formula & symmetry & system & measured & functional & result \\
\hline
orthorhombic BaPdTlBi & Cmcm & - & - & isotropic Eliashberg theory in PBEsol & superconducting transition temperature from isotropic Eliashberg theory 1.5 K \\
tetragonal Zn$_2$GaTaN$_4$ & I$\bar{4}$2m & - & - & Slack's formula on r²SCAN's elastic constants & Slack-model lattice thermal conductivity κ$_L$ at 300 K 8.3 W/m·K \\
rhombohedral Bi$_2$MgHfO$_6$ & R3 & temperature: 300 & - & Boltzmann equation in PET-MAD, on a structure that the potential relaxed and DFT didn't & wave-like tunneling fraction of κ$_L$ at 300 K from the Boltzmann transport equation with a machine learning potential 21 %; relative contribution of four-phonon processes to the scattering of heat-carrying modes at 300 K, from the Boltzmann transport equation with a machine-learned potential 12 %; phonon mean free path at 50% cumulative lattice thermal conductivity at 300 K (BTE, machine-learning potential) 28.9 nm \\
hexagonal K$_3$Ta$_3$O$_6$(BO$_3$)$_2$ & P$\bar{6}$2m & - & - & DFT (r2SCAN) & shear modulus of elasticity 65 GPa; Young's modulus (Y) 172 GPa \\
monoclinic KNbO$_3$ & C2/m & window: 120 400 & KNbO3 (orthorhombic perovskite, Amm2): highest zone-centre phonon = 600 cm⁻¹ (ceramic, 300 K, Raman) & DFT (r2SCAN) & absolute Raman efficiency of the dominant line in the 120–400 cm⁻¹ window 37.7 10⁻⁹ per cm and steradian; total Raman efficiency S$_{tot}$ in the 120–400 cm⁻¹ window without LO lines 375.1 10⁻⁹ per cm and steradian; peak area of the strongest Raman mode in the 120–400 cm⁻¹ region normalized to the area of the entire spectrum 3 %; highest zone-centre vibrational wavenumber excluding the longitudinal-optical (LO) shift 890 cm⁻¹ \\
hexagonal SnVS$_2$ & P$\bar{6}$m2 & - & - & r²SCAN+rVV10 & maximum local moment m$_{max}$ 0.74 μB; J$_s$ 0.00 T; Fermi-level spin polarization magnitude 0.0 %; min(E$_{non}$-FM) − E$_{FM}$ -11 meV per magnetic atom \\
tetragonal NaLi$_2$PdH$_3$ & P4/mmm & - & - & DFT-PBEsol & formation energy -0.37 eV atom⁻¹ \\
rhombohedral Ni$_2$SbTe$_2$ & R3m & - & - & r²SCAN+rVV10 & crystal density 7.59 g cm⁻³; energy above the convex hull of competing phases 232 meV per atom; cohesive energy (E$_{coh}$) 3.58 eV atom⁻¹; density of states at the Fermi energy 0.71 per eV per atom \\
rhombohedral Lu$_2$GeI$_2$ & R$\bar{3}$m & - & - & vdW-DF3-opt2 & total magnetic moment per atom 0.00 Bohr magnetons per atom \\
tetragonal La$_2$ThO$_4$Te & P4/mmm & - & - & DFT (r2SCAN) & formation energy -3.62 eV atom⁻¹ \\
cubic La$_3$PbO & Pm$\bar{3}$m & - & - & DFT-PBEsol & average volume per atom 25.2 Å^3/atom \\
I-AuBr & - & temperature: 300, carriers: electrons, doping: 19 & - & DFT (r2SCAN) & AMSET-calculated n-type mobility at 300 K along the axis with the second-highest mobility 464 cm²/Vs; ratio of POP to total scattering rate for electrons in the pristine crystal at T = 300 K 90 %; AMSET carrier mobility at an n-type doping level of 10¹⁹ cm⁻³ and T = 300 K 222 cm²/Vs; electrical conductivity at an electron concentration of 10¹⁹ cm⁻³ and 300 K (AMSET) 355 S/cm; conduction-band deformation potential 1.9 eV; electronic dielectric constant supplied to AMSET 5.1 \\